Calculated properties

Q: What does MS2 give for osmium sesquisilicide in #60?
A: The a-axis length is 11.122 Å, the b-axis length is 8.965 Å and the lattice parameter c is 5.571 Å.
In the lab, Os2Si3 (Pbcn) shows a = 11.094, b = 8.927, c = 5.551 Å (diffraction, on the paper's own axes).